Simulation summary

compound & symmetry & system & observed & theory & result \\
\hline
GeS & - & 2D form & - & HSE06@PBE & theoretical E_gap 2.41 eV \\
tetragonal AgTi2 & I4/mmm, tetragonal & - & - & GGA-PBEsol & atomic volume 16.5 A^3/atom \\
trigonal CGe2Si2Sn & P3m1, trigonal & biaxially strained by +1% in the (0001) plane & - & GGA-PBEsol & atomic volume 19.7 A^3/atom \\
fcc Ir & Fm-3m & - & volume 14.15 Å³/atom (diffraction) & SCAN & atomic volume 13.6 A^3/atom \\
orthorhombic NbP2Ta & Imm2, orthorhombic & - & - & SevenNet-0+D3(BJ) (machine-learned potential) & formation energy per atom -1.00 eV atom⁻¹ \\
monoclinic GeIr2Ni6Si7 & Pm, monoclinic & - & - & GGA-PBEsol & density of states N(E) averaged over approximately E_F ± 0.4 eV 0.268 states/eV per atom \\
hexagonal Ag2AuNbO4 & P-6m2, hexagonal & - & - & MACE-MPA-0 (machine-learned potential) & wavenumber of the lowest-lying optical phonon at the Brillouin zone centre (negative if imaginary) -135.4 cm-1 \\
hexagonal Ge2Sb2Te5 & - & - & - & rev-vdW-DF2 & atomic volume 30.1 A^3/atom \\
beta-InSe & - & - & - & MACE-MPA-0+D3(BJ) (machine-learned potential) & Hill shear modulus 14.24 GPa; Hill-averaged Young's modulus 36.85 GPa; total-energy difference E − E_P-6m2 -2.02 meV per atom \\
Pt3Au & Pm-3m & on the lattice of Ni3Au & - & DFT-LDA & density of states N(E) averaged over approximately E_F ± 0.2 eV 0.825 states/eV per atom; average Fermi velocity 5.078 10⁵ m/s \\
hexagonal B2Ti & P6/mmm, hexagonal & external pressure of 16 GPa & B2Ti (P6/mmm) at ambient pressure: volume 8.59 Å³/atom (diffraction) & GGA-PBEsol & atomic volume 7.9 A^3/atom \\
rhombohedral Cu2GeO6Sn & R3, rhombohedral & - & - & MACE-MPA-0 (machine-learned potential) & formation energy per atom -1.23 eV atom⁻¹ \\